{"compound": "Zr3GeO8", "space_group": "#47", "method": "DFT (r2SCAN)", "⟨ε∞⟩": 4.694, "long-wavelength index of refraction (isotropic average)": 2.167}
{"compound": "Na2PtSe2", "space_group": "Cmc21", "system": "-1.2% uniaxial strain along [010]", "method": "DFT (r2SCAN)", "volume per atom [Å3/atom]": 22.4}
{"compound": "BaCa2Br6", "space_group": "#162", "system": "-1.2% uniaxial strain along [0001]", "method": "hybrid DFT (HSE06)", "average Poisson strain [%]": 0.386}
{"compound": "ZrVW4", "space_group": "#216", "system": "on the lattice of ZrNbW4", "method": "DFT (r2SCAN)", "average nearest-neighbor distance ⟨dNN⟩ [angstrom]": 2.821, "average distance from the V site to its 16 nearest neighbors [angstrom]": 3.166}
{"compound": "Ba4As2HBr", "space_group": "R-3m", "method": "PET-OMAD-S (machine-learned potential)", "lowest zone-centre optic mode frequency (negative when imaginary) [cm⁻¹]": 31.00}
{"compound": "MgCu2Al3", "space_group": "#123", "method": "DFT (r2SCAN)", "DOS near EF (about ±0.2 eV) [states/eV per atom]": 0.281, "isotropically averaged Drude plasma energy [eV]": 7.491, "unscreened plasma energy in the basal plane [eV]": 7.846, "c-axis Drude plasma frequency [eV]": 6.726, "product of resistivity and electron mean free path, averaged over directions [10⁻¹⁶ Ω m²]": 9.855, "ρλ perpendicular to the c-axis [10⁻¹⁶ Ω m²]": 9.057}
{"compound": "CaMnSi2O6", "space_group": "#148", "system": "-3% uniaxial strain along [11-20], other dimensions held", "method": "hybrid DFT (HSE06)", "largest atomic spin magnetic moment [Bohr magnetons]": 4.455, "longitudinal stress in uniaxial tension (+) or compression (−) [GPa]": -5.950}
{"compound": "TaMoN2", "space_group": "#174", "method": "DFT (r2SCAN)", "phonon-limited in-plane resistivity ρab at 300 K [μΩ·cm]": 130.9, "ρph(300 K) along c [μΩ·cm]": 43.07, "electron-phonon coupling parameter": 0.873, "electronic MFP λe (T = 300 K) [nm]": 2.169}
{"compound": "Y2C electride", "system": "-1.6% biaxial strain in the (0001) plane", "expt.": "unstrained Y2C (R-3m): volume 22.71 Å³/atom (diffraction)", "method": "DFT (PBEsol)", "volume per atom [Å3/atom]": 21.7}
{"compound": "Ge6S5Se", "space_group": "#164", "method": "DFT (r2SCAN)", "lowest zone-centre optic mode frequency (negative when imaginary) [cm⁻¹]": -141.6}
{"compound": "Zr3O", "space_group": "#182", "method": "DFT (r2SCAN)", "remark": "doubtful: the k-mesh, or the interpolation on it, may be too coarse", "ρph(300 K) along c [μΩ·cm]": 72.51, "electron-phonon coupling parameter": 0.832}
{"compound": "Zn2AlIn3O8", "space_group": "R-3m", "method": "DFT (PBEsol)", "remark": "doubtful", "directionally averaged hole effective mass (harmonic mean) [m_e]": 1.321}
{"compound": "HfSnO4", "space_group": "#65", "method": "DFT-LDA", "calculated band-gap energy [eV]": 2.26}
{"compound": "InSBr", "space_group": "#31", "method": "r²SCAN+D4", "volume per atom [Å3/atom]": 29.5}
{"compound": "CaMg3Se4", "space_group": "#221", "method": "hybrid DFT (HSE06)", "remark": "doubtful: it includes the strain energy of another functional's geometry", "mixing energy relative to MgSe and CaSe in the Fm-3m structure [meV per atom]": 58.49}
{"compound": "Ta2HfSi6", "space_group": "#21", "method": "DFT-LDA", "volume per atom [Å3/atom]": 14.5}